DFT (r2SCAN) run on Sr2YAgS4 [P2/m] finished: ρ_calc = 4.262 g cm⁻³, mean NN distance = 2.832 angstrom, a = 7.058 angstrom, lattice constant b = 4.120 angstrom, cell parameter along the c axis = 7.121 angstrom, β (conventional cell) = 109.7 degrees
hybrid DFT (HSE06) run on GaSe2 [P1] finished: volume per atom = 27 A^3/atom
DFT-PBEsol run on hexagonal SrCuSb [P-6m2] finished: lowest zone-center optical phonon frequency (negative if imaginary) = 87.08 1/cm, 300 K lattice-scattering resistivity in the basal plane = 41.77 μΩ-cm, phonon-induced electrical resistivity in the c direction at 300 K = 69.74 μΩ-cm, e-ph coupling constant = 0.183, electron mean free path (EMFP) at 300 K = 10.45 nm
HSEsol run on tetragonal Mg2Y2Au2AgZn [P-4m2] finished: volume per atom = 20 A^3/atom
HSE06+D3(BJ) run on Hf3S2Se2Te2 [P3m1] finished: calculated electronic band gap = 0.0 eV
DFT (r2SCAN) run on Cu2Al2TeSeS2 [P1] finished: effective mass of electrons = 0.23 m₀
DFT (r2SCAN) run on D022 TaNi3 [I4/mmm], (001)-plane biaxial strain: -3.6% finished: strain along the (001) plane normal = 3.660 %
DFT-PBEsol run on tetragonal PdSe [P42/mmc], under 3 GPa pressure finished: change in cell volume = -3.389 %
r2SCAN+D3(BJ) run on trigonal HfZr2Se3Te3 [P3m1], under 3 GPa pressure finished: volume per atom = 26 A^3/atom
DFT (r2SCAN) run on trigonal PdAuNiSn [P3m1], lattice fixed to that of InAuNiSn finished: average DOS within approximately ±0.2 eV of the Fermi level = 0.464 states/eV per atom, average vF = 5.027 10⁵ m/s, polarization-averaged intraband plasma energy = 4.702 eV, Drude plasma frequency for light polarized in the basal plane = 4.847 eV, ωp ∥ c = 4.398 eV, orientation-averaged ρλ product = 14.04 10⁻¹⁶ Ω m²
DFT-PBEsol run on trigonal MgTlBiCl6 [P312], (11-20)-plane biaxial strain: +2.4% (remark: without LO-TO splitting) finished: highest Γ-point phonon frequency = 272 1/cm
DFT (LDA) run on tetragonal Rh3CuNi4 [P4/mmm] finished: total magnetic moment per atom = 0.0 μ_B/atom
DFT-PBEsol run on CoNiCuSn2 [P3m1], +2% biaxial strain in the (11-20) plane finished: volume per atom = 16 A^3/atom
MACE-MPA-0 (machine-learned potential) run on CrB-type YCo finished: volume per atom = 20 A^3/atom
MACE-MPA-0+D3(BJ) (machine-learned potential) run on monoclinic ordered Sn0.5Ge0.5As [Cm] finished: E_f = 0.0 eV atom⁻¹
DFT-PBEsol run on orthorhombic In2Te [Cmcm] (remark: without LO-TO splitting) finished: highest Γ-point phonon frequency = 111 1/cm
DFT-PBEsol run on rhombohedral RbInO2 [R-3m], +1.5% [0001] uniaxial strain finished: ΔE vs. the undeformed cell = 1.436 meV per atom, applied uniaxial stress (σ > 0 for tension) = 2.275 GPa
AM05 run on cubic ordered La3Al0.5In0.5C [Fm-3m] finished: calculated electronic band gap = 0.0 eV
MS-B86bl run on monoclinic Ag2HgGeSe3Te [Cm], under 1 GPa pressure finished: calculated electronic band gap = 0.0 eV
DFT-PBEsol run on monoclinic ordered Sc0.5In0.25Al0.25N [C2/m] finished: lowest zone-center optical phonon frequency (negative if imaginary) = 149.1 1/cm, mean high-frequency relative permittivity = 8.403, mean long-wavelength refractive index = 2.899
DFT (r2SCAN) run on monoclinic CsAg2TlCl4 [P2/m] finished: lowest zone-center optical phonon frequency (negative if imaginary) = 18.78 1/cm, mean high-frequency relative permittivity = 3.802, mean long-wavelength refractive index = 1.950
SevenNet-0 (machine-learned potential) run on GaAsO4 [Cmmm] finished: volume per atom = 10 A^3/atom; vs experiment: GaAsO4 (P3121): volume 13.61 Å³/atom (173 K, diffraction)
DFT (r2SCAN) run on rhombohedral LuInTe2 [R3m] finished: E_f = -1.1 eV atom⁻¹
DFT (r2SCAN) run on monoclinic MgZnHgO3 [P2/m], uniaxial [001] strain of +2%, laterally clamped finished: lowest zone-center optical phonon frequency (negative if imaginary) = 66.44 1/cm, mean high-frequency relative permittivity = 5.599, mean long-wavelength refractive index = 2.366
DFT (LDA) run on hexagonal Sc2TiO [P63/mmc], lattice fixed to that of Sc2ZrO finished: calculated electronic band gap = 0.0 eV
RPA@r2SCAN run on tetragonal Ru2PtNi [P4mm] finished: E_f = 0.0 eV atom⁻¹
DFT (LDA) run on tetragonal Sc2Ir [I4/mmm] finished: volume per atom = 19 A^3/atom
DFT-PBEsol run on tetragonal Cu4As [I4/m], -1.2% [110] uniaxial strain finished: volume per atom = 12 A^3/atom
r2SCAN+SOC run on rhombohedral CdTi2C [R3m] finished: E_f = -0.6 eV atom⁻¹
DFT-PBEsol run on tetragonal TaNb2Rh3 [P4/mmm] finished: elastic stiffness constant C33 = 412.4 GPa, elastic stiffness constant C44 = 115.5 GPa, polarization-averaged intraband plasma energy = 7.253 eV, Drude plasma frequency for light polarized in the basal plane = 7.344 eV, ωp ∥ c = 7.067 eV, orientation-averaged ρλ product = 6.152 10⁻¹⁶ Ω m²
HSE06+BSE run on monoclinic ZrO2 [P21/c] finished: index of refraction at 589 nm (excitons included) = 2.298; vs experiment: refractive index 2.2 (baddeleyite, at 589 nm)
DFT-PBEsol run on hexagonal Pd6InSb [P-6m2] finished: volume per atom = 16 A^3/atom